trigonal ordered Ga$_{0.75}$Al$_{0.25}$Sb in No. 156 / DFT (r2SCAN) / density 5.168 g/cm³ / mean distance to the nearest neighbour 2.659 Å / lattice constant a 4.334 Å / lattice constant c 14.29 Å / mean distance from the Sb site to its 4 nearest neighbours 2.662 Å
cubic Mg$_{4}$TiN$_{4}$ in No. 215, with the lattice vectors of Mg$_{4}$ZrN$_{4}$ / DFT (PBEsol) / lowest optical phonon at the zone centre (negative if imaginary) 167.2 cm⁻¹
trigonal ordered Ga$_{0.5}$Al$_{0.5}$As in No. 156 / DFT (PBEsol) / shear modulus (Hill average) 40.02 GPa / Young's modulus (Hill average) 101.0 GPa / elastic constant C11 130.0 GPa / elastic constant C12 47.57 GPa / elastic constant C13 32.90 GPa
NbTiCo4 in F-43m / DFT (PBEsol) / energy of formation -0.28 eV/atom
Gd2Co15Ni2 in R-3m / PBE+U / net moment 0.47 μB/atom
tetragonal PbSi$_{5}$N$_{8}$ in No. 82 / GFN1-xTB (tight binding) / hole mass (harmonic mean over directions) 1.681 m_e
Pb2ZrTiO6 in R3m, +1.6% biaxial strain in the (0001) plane / WC / calculated band gap 2.64 eV
tetragonal Ho$_{2}$Co$_{2}$Ag in No. 127 / DFT (PBE) / energy of formation -0.20 eV/atom
trigonal ordered Ge$_{0.125}$Si$_{0.875}$C in No. 156, under uniaxial strain of +2% in the [0001] direction / DFT (r2SCAN) / hole mass (harmonic mean over directions) 0.574 m_e / energy relative to the unstrained cell 7.040 meV/atom / uniaxial stress, positive in tension 10.58 GPa
trigonal Ba$_{3}$ZrTi$_{2}$O$_{9}$ in No. 164 / DFT (PBEsol) / lattice constant a 5.707 Å / lattice constant c 7.000 Å / density 6.248 g/cm³ / mean distance to the nearest neighbour 2.154 Å
nitratine (NaNO3) in R-3c, at 8 GPa / DFT-LDA (remark: without LO-TO splitting) / top optical phonon 1484 cm-1; vs expt.: NaNO3 (R-3c): highest zone-centre phonon 1384 cm⁻¹ (powder, film, micro-Raman)
tetragonal RuRh$_{2}$CoAl$_{4}$ in No. 99, -0.75% (001) biaxial strain / DFT (PBEsol) / density of states within about 0.2 eV of the Fermi level 0.294 states/eV per atom / energy relative to the unstrained cell 1.759 meV/atom / mean in-plane stress, positive in tension -2.956 GPa
PtCrO2 in R-3m / DFT (PBEsol) (remark: not the ground state) / net moment 0.73 μB/atom
orthorhombic Zr$_{2}$Nb$_{3}$CN$_{4}$ in No. 71, -2% (001) biaxial strain / DFT (PBE) (remark: doubtful: the k-mesh, or the interpolation on it, may be too coarse) / density of states within about 0.2 eV of the Fermi level 0.400 states/eV per atom
Zr6BiSb in P-6m2 / DFT (PBE) / volume 22.6 Å³/atom
tetragonal YOI in No. 129 / DFT (PBE) / mean electron mass 1.58 m_e
tetragonal CaTiO$_{3}$ perovskite / DFT (PBE) / volume 11.5 Å³/atom; vs expt.: volume 11.76 Å³/atom (298 K, diffraction)
rhombohedral NaLiClBr in No. 160, under uniaxial strain of -1.5% in the [0001] direction / DFT (PBE) (remark: without LO-TO splitting) / top optical phonon 289 cm-1
ScCu2 in I4/mmm / PET-OMAD-S (machine-learned potential) (remark: without LO-TO splitting) / top optical phonon 266 cm-1
trigonal ordered MgSe$_{0.25}$Te$_{0.75}$ in No. 156, +0.75% (0001) biaxial strain / vdW-DF-cx / volume 32.4 Å³/atom
trigonal ordered In$_{0.5}$Al$_{0.5}$Sb in No. 156, uniaxially strained by +2% along [11$\bar{2}$0], zero transverse strain / DFT (PBEsol) (remark: doubtful: the gap is so narrow that the bands may be inverted) / hole mass (harmonic mean over directions) 0.061 m_e
goethite (HFeO2) in Pnma, +3% biaxial strain in the (010) plane, other dimensions held / PBEsol+U / hole mass (harmonic mean over directions) 1.422 m_e / largest spin moment on one atom 4.173 μB; vs expt.: unstrained HFeO2 (α (goethite), Pnma): ordered moment 4 μB (for Fe)
monoclinic YSc$_{2}$N$_{3}$ in No. 10 / DFT (r2SCAN) / energy of formation -2.09 eV/atom
tetragonal Cu$_{2}$SnO$_{4}$ in No. 121 / DFT (r2SCAN) / energy of formation -0.92 eV/atom